First-principles data

| Formula | Symmetry | System | Theory | Remark | Result | measured |
|---|---|---|---|---|---|---|
| monoclinic Sr4SbAsBr2 | No. 11 | - | HSE06 | - | calculated band gap 1.6 eV | - |
| monoclinic TiNiCu2 | No. 11 | (001) in-plane biaxial strain of +1%, no out-of-plane cell relaxation | PBEsol | - | electronic density of states near the Fermi level (within about 0.2 eV) 0.687 states/eV per atom; elastic strain energy 2.905 meV per atom; direction-averaged in-plane stress σip (positive for tension) 3.706 GPa | - |
| RbKNaSb | P-3m1 | - | HSE06 | - | elastic stiffness c33 22.94 GPa; elastic stiffness c44 8.02 GPa; Poisson's ratio (Hill) 0.230; longitudinal wave speed cL in a polycrystal 3.070 km/s; polycrystalline shear wave velocity 1.817 km/s; elastic Debye temperature θD 175.6 K | - |
| trigonal SnGePb4 | No. 156 | - | AM05 | doubtful: it includes the strain energy of another functional's geometry | ΔEf 0.3 eV/atom | - |
| triclinic C24H15F6O8BiS8 | No. 2 | - | LDA | - | average electron effective mass 2.87 m_0 | - |
| tetragonal Pb3Sc2Cr2As2O5 | No. 139 | - | PBEsol | - | magnetization M 0.0 Bohr magnetons per atom | - |
| WCo2Zn | P4/mmm | - | HSE06 | - | V/N 12 Å3/atom | - |
| hexagonal germanium carbide | No. 194 | -3.6% [0001] uniaxial strain, lateral dimensions fixed | vdW-DF2 | - | calculated minimum vertical band gap 0.483 eV | - |
| tetragonal ScAgCu2F8 | No. 82 | (001) plane strained biaxially by +1.2% | SCAN+rVV10 | - | calculated band gap 0.8 eV | - |
| rhombohedral CdIrF6 | No. 148 | - | LDA | - | ΔEf -2.1 eV/atom | - |
| TaNbPd4 | Cmmm | -2% biaxial strain in the (001) plane | r2SCAN | - | lattice parameter a 4.657 Å; cell parameter along the b axis 8.249 Å; unit-cell edge length c 4.818 Å; mass per unit volume 12.55 g/cm3; average nearest-neighbor distance 2.693 Å; smallest first-neighbour distance of niobium 2.692 Å | - |
| scheelite-type PWO | No. 88 | - | HSEsol | - | calculated minimum vertical band gap 4.553 eV | band gap = 4.7 eV (thermoluminescence and photocurrent) |
| β-niobium subcarbide | - | under +3.38% shear between [11-20] and [1-100] | PET-OMat-S (machine-learned potential) | - | elastic strain energy 4.321 meV per atom; stress in shear 3.038 GPa | - |
| Ru3NiCo3 | R3m | - | PBEsol | - | V/N 12 Å3/atom | - |
| cubic STO | - | - | PBEsol+U | - | mean electronic dielectric constant ε∞ 5.803; zero-frequency electronic refractive index (directional average) 2.409; signed birefringence (nε − nω) 0.000 | electronic permittivity = 6.1 (refractive index squared), refractive index = 2.49; SrTiO3 (phase not stated): size of the birefringence = 0.001 (single crystal, 99% 18O-substituted, ferroelectric, approximate low-temperature maximum, zero field, rotating analyzer) |
| Y4Ni3Pt | P4/mmm | - | PBEsol | - | ΔEf -0.6 eV/atom | - |